Simulation summary

With r2SCAN meta-GGA, we obtain for Sc7Rh3 intermetallic [P63mc, No. 186] an average volume per atom of 20.7 Å³/atom.

Calculations on Hf4V2In5 intermetallic [P2/m, No. 10] with r2SCAN meta-GGA yield an average volume per atom of 21.2 Å³/atom.

With r2SCAN meta-GGA, we obtain for SrIr2Si2 (strontium iridium silicide) [P4/nmm, No. 129] an average volume per atom of 17.6 Å³/atom.

With r2SCAN meta-GGA, we obtain for Y12Co6Te (yttrium cobalt telluride) [Im-3, No. 204] an average volume per atom of 24.4 Å³/atom.

With r2SCAN meta-GGA, we obtain for La2RhPd4Sb3 [P-4m2] an average volume per atom of 21.7 Å³/atom.

Calculations on KBaSiO3(OH) [P21, No. 4] with r2SCAN meta-GGA yield an average volume per atom of 15.3 Å³/atom.

Calculations on KNa2TlF6 (potassium sodium thallium fluoride) [R3, No. 146] with r2SCAN meta-GGA yield an average volume per atom of 15.8 Å³/atom.

Calculations on KMnHfS3 (potassium manganese hafnium sulfide) [Cmcm, No. 63] with r2SCAN meta-GGA yield an average volume per atom of 22.1 Å³/atom.

Calculations on La3Ag4In2 intermetallic [C2/m, No. 12] with r2SCAN meta-GGA yield an average volume per atom of 25.8 Å³/atom.

Calculations on Nb2Ni2Sn intermetallic [P42/mnm, No. 136] with r2SCAN meta-GGA yield an average volume per atom of 15.3 Å³/atom.

With r2SCAN+U, we obtain for Na2TlMnO4 (sodium thallium manganese oxide) [P2/m, No. 10] an average volume per atom of 12.1 Å³/atom.

Calculations on YMgNi2In4 intermetallic [Amm2, No. 38] with r2SCAN meta-GGA yield an average volume per atom of 19.9 Å³/atom.

Calculations on Ba3Al2Sn3 intermetallic [Cmcm, No. 63] with r2SCAN meta-GGA yield an average volume per atom of 33.2 Å³/atom.

Calculations on La3MgGaSe7 (lanthanum magnesium gallium selenide) [P63, No. 173] with r2SCAN+rVV10 yield an average volume per atom of 25.8 Å³/atom.

With r2SCAN meta-GGA, we obtain for Pd4PtAu intermetallic [P4/mmm, No. 123] an average volume per atom of 15.4 Å³/atom.

With r2SCAN+U, we obtain for YFeIrO6 (yttrium iron iridium oxide) [P-31c, No. 163] an average volume per atom of 11.6 Å³/atom.

Calculations on Rb2FePu3O12 (rubidium iron plutonium oxide) [C2/m, No. 12] with r2SCAN+U yield an average volume per atom of 17.2 Å³/atom.

With r2SCAN+U, we obtain for Sr2CmMoO6 [P21/c, No. 14] an average volume per atom of 14.4 Å³/atom.

With r2SCAN+rVV10, we obtain for KNaIrCl6 (potassium sodium iridium chloride) [P-31c, No. 163] an average volume per atom of 27.3 Å³/atom.

Calculations on RhAu2Zn5 intermetallic [I4/mmm, No. 139] with r2SCAN meta-GGA yield an average volume per atom of 14.6 Å³/atom.

Calculations on Sm2O3 (samarium(III) oxide) [C2/m, No. 12] with r2SCAN meta-GGA yield an average volume per atom of 14.9 Å³/atom. As measured, Sm2O3 (C2/m) has a volume of 14.97 Å³/atom (diffraction).

Calculations on SrNiIrSn2 intermetallic [P4/nmm, No. 129] with r2SCAN meta-GGA yield an average volume per atom of 21.7 Å³/atom.

Calculations on RbCu2NiCl8 [P-3] with r2SCAN+U+rVV10 yield an average volume per atom of 22.8 Å³/atom.

With r2SCAN meta-GGA, we obtain for Ir2FeSi (iridium iron silicide) [P4/mmm, No. 123] an average volume per atom of 13.3 Å³/atom.

With r2SCAN+rVV10, we obtain for Tl3US4 [Cmmm] an average volume per atom of 27.8 Å³/atom.

Calculations on MgTiPt2Sb2 (magnesium titanium platinum antimonide) [I-42d, No. 122] with r2SCAN meta-GGA yield an average volume per atom of 20.3 Å³/atom.

With r2SCAN meta-GGA, we obtain for SrMgAgIn2 intermetallic [Imm2, No. 44] an average volume per atom of 26.4 Å³/atom.

Calculations on RbYVBr6 (rubidium yttrium vanadium bromide) [P-31c, No. 163] with r2SCAN+U+rVV10 yield an average volume per atom of 35.4 Å³/atom.

Calculations on Hg2NBr [P63/mmc] with r2SCAN+rVV10 yield an average volume per atom of 26.8 Å³/atom.

Calculations on NpTaO5 (neptunium tantalum oxide) [C2/c, No. 15] with r2SCAN+U yield an average volume per atom of 13.9 Å³/atom.

Calculations on Ca2Al2Sn2O9 (calcium aluminum tin oxide) [Pbcn, No. 60] with r2SCAN meta-GGA yield an average volume per atom of 12.3 Å³/atom. In experiments on it, the volume is 12.25 Å³/atom (293 K, diffraction).

With r2SCAN meta-GGA, we obtain for V3Cr3Si2 [Pmm2] an average volume per atom of 12.0 Å³/atom.